Computed values

compound	symmetry	system	method	remark	result	expt.
cubic Cu2Ni	#225	-	PBE	doubtful: differences from other cells or methods may come from unequal k-meshes, smearings or other settings; without LO-TO splitting	highest optical phonon frequency at Γ 252 cm^-1	-
orthorhombic ordered TaAs0.5P0.5	#44	uniaxially strained by +4.5% along [010], zero transverse strain	PBE	without LO-TO splitting	highest optical phonon frequency at Γ 361 cm^-1	-
rock-salt cadmium telluride	#225	-	PBEsol+SOC	-	density of states within about 0.2 eV of the Fermi energy 0.461 states/eV per atom; Fermi-surface average of vF 5.379 10⁵ m/s	-
monoclinic ordered Ge0.5Si0.5O2	#4	-0.8% equibiaxial strain in (001)	HSE06@PBE	-	theoretical lowest direct band-gap energy E_dir 6.115 eV	-
orthorhombic Ge2N2O	#36	-	revPBE+D3(BJ)	-	theoretical band-gap energy 2.8 eV	-
trigonal MoWS3Se	#156	-	PBE+D3(BJ)	doubtful	ε(0) 13	-
cubic ZrO2	Fm-3m	at 3 GPa	PBE	-	atomic volume 11 Å³/atom	ZrO2 (Fm-3m) at ambient pressure: volume = 11.34 Å³/atom (diffraction)
monoclinic TiZr2Hf3N6	#8	uniaxial strain ∥ [100]: +1%	PBE	-	lattice parameter a 14.10 angstrom; unit-cell parameter b 3.185 angstrom; c-axis lattice parameter 6.378 angstrom; theoretical density 10.13 g/cm³; average distance from each atom to its closest neighbor 2.229 angstrom; minimum first-shell distance around Ti 2.198 angstrom	-
tetragonal In3Cu	#139	-	optB88-vdW	-	density of states within about 0.2 eV of the Fermi energy 0.426 states/eV per atom; Fermi-surface average of vF 12.62 10⁵ m/s	-
rhombohedral Cr3LuB4O12	#155	-	PBE+U	-	formation enthalpy -2.8 eV atom⁻¹	-
trigonal In2Au3	#164	-2.4% equibiaxial strain in (0001)	PBE	-	strain along the (0001) plane normal 3.013 %	-
B2NP	P-4m2	-	PET-OMAD-S (machine-learned potential)	-	atomic volume 9 Å³/atom	-
monoclinic Al2In2PAs3	#8	uniaxial strain ∥ [010]: -2.4%	PBEsol	-	strain-induced change in total energy 4.248 meV/atom; uniaxial stress (tension positive) -2.303 GPa	-
rhombohedral scandium aluminate	#155	-	PBE	-	atomic volume 10 Å³/atom	ScAlO3 (Pnma): volume = 9.30 Å³/atom (293 K, diffraction)
InS	C2/m	+1% biaxial strain in the (001) plane	r2SCAN+rVV10	without LO-TO splitting	highest optical phonon frequency at Γ 298 cm^-1	unstrained InS (Pnnm): highest zone-centre phonon = 317.6 cm⁻¹ (single crystal, 300 K, Raman scattering)
tetragonal Ni4GeAs8	#88	-	PBE	-	lattice parameter a 11.65 angstrom; c-axis lattice parameter 6.692 angstrom	-
PbCl2-type calcium fluoride	-	-	PBE	-	ε(0) 13	CaF2 (Fm-3m): static permittivity = 6.7
hexagonal Ga2Re	#194	-	SCAN	-	density of states within about 0.2 eV of the Fermi energy 0.326 states/eV per atom	-
tetragonal ordered Hf0.4Ti0.6N	#139	-	LAK	-	density of states within about 0.2 eV of the Fermi energy 0.400 states/eV per atom	-
tetragonal Sn5InY2	#139	-	PBE	-	bulk modulus B0 57 GPa	-
hexagonal Pt6Si2Ge	#174	-	PET-OMat-S (machine-learned potential)	-	c44 63.29 GPa	-
monoclinic CrZrO5	#6	cell parameters taken from ZrMoO5	PBEsol	doubtful	average distance from each atom to its closest neighbor 1.821 angstrom; mean bond length between the Cr site and its 6 nearest neighbours 1.893 angstrom	-
orthorhombic VZr3CN3	#38	-	PBEsol	doubtful: it includes the strain energy of another functional's geometry	formation enthalpy -1.5 eV atom⁻¹	-
orthorhombic TaLuLa2O7	#65	-	PBE	doubtful	hole conductivity effective mass (directional harmonic mean) 2.148 m_0	-